When Ru (ε_[1-100] = -2%, uniaxial) is calculated with EAM (force field), the volume per atom is 13.5 Å^3/atom. Experiment gives unstrained Ru (P63/mmc) a volume of 13.55 Å³/atom (diffraction). We ran PBEsol0 on ordered Hf<sub>0.2</sub>Ti<sub>0.8</sub>S<sub>2</sub> (C2/m) and found that its computed E<sub>gap</sub> is 1.38 eV. When LiBiS (P21/m) is calculated with r2SCAN+rVV10, the ρ<sub>calc</sub> is 5.644 g cm⁻³, the average nearest-neighbor distance is 2.503 Å, the lattice parameter a is 4.576 Å, the length of lattice vector b is 4.528 Å, the c-axis lattice parameter is 7.042 Å and the angle between the a and c axes of the conventional cell is 90.63 deg. We ran r2SCAN+D4 on ordered GaTe<sub>0.5</sub>S<sub>0.5</sub> (P6<sub>3</sub>mc) (biaxial ε<sub>∥</sub> = +2.4%, (0001) plane) and found that its strain-induced change in total energy is 9.416 meV atom⁻¹ and its average in-plane stress (tensile positive) is 2.400 GPa. We ran WC on Cr<sub>2</sub>TiNbHf<sub>2</sub>N<sub>6</sub> (C2) and found that its average DOS within approximately ±0.4 eV of the Fermi level is 0.423 states/eV per atom, its spin polarisation in the vicinity of the Fermi level is 8.36 % and its largest atomic spin magnetic moment is 2.389 μ_B. When the calcium mercury bromide CaHgBr<sub>2</sub> (R-3m) is calculated with DFT-LDA, the volume per atom is 35.5 Å^3/atom. We ran LAK on Ca<sub>6</sub>S<sub>5</sub>Se (C2/m) (ε_[100] = -3%, uniaxial) and found that its computed direct gap E<sub>g</sub>,dir is 3.496 eV. We ran DFT-LDA on YNiHgGe2 (I-4m2) (+2.25% biaxial strain in the (001) plane) and found that its average DOS within approximately ±0.2 eV of the Fermi level is 0.268 states/eV per atom, its strain-induced change in total energy is 7.332 meV atom⁻¹ and its average in-plane stress (tensile positive) is 2.786 GPa. We ran SevenNet-l3i5 (machine-learned potential) on the beryllium copper phosphide BeCuP (P6<sub>3</sub>mc) and found that its C<sub>44</sub> is 12.08 GPa, its Poisson's ratio (Voigt–Reuss–Hill average) is 0.332, its polycrystalline P-wave velocity is 5.566 km/s, its transverse elastic wave velocity in the polycrystal is 2.795 km/s and its Debye temperature derived from elastic moduli is 389.7 K. We ran HSE06 hybrid DFT on NbRh3Cd2 (P4/mmm) and found that its formation energy from the elements is -0.45 eV per atom. We ran PET-OMAD-S (machine-learned potential) on Al8P3As4Sb (Pm) and found that its formation energy from the elements is -0.42 eV per atom. When the strontium ruthenium silver nitride Sr<sub>2</sub>RuAgN (P4/mmm) is calculated with HSE03, the computed E<sub>gap</sub> is 0.00 eV. We ran PET-MAD-S 1.6 (machine-learned potential) on InGaB<sub>2</sub>As<sub>4</sub> (Amm2) and found that its incompressibility is 86 GPa. When NaIrSe2 (R-3m) is calculated with DFT (PBEsol), the conduction-band effective mass is 0.26 m_0. We ran r2SCAN meta-GGA on ZnV2Te4 (C2/m) and found that its formation energy from the elements is -0.47 eV per atom. We ran BEEF-vdW on Ta2PtPd (Cmmm) and found that its incompressibility is 218 GPa.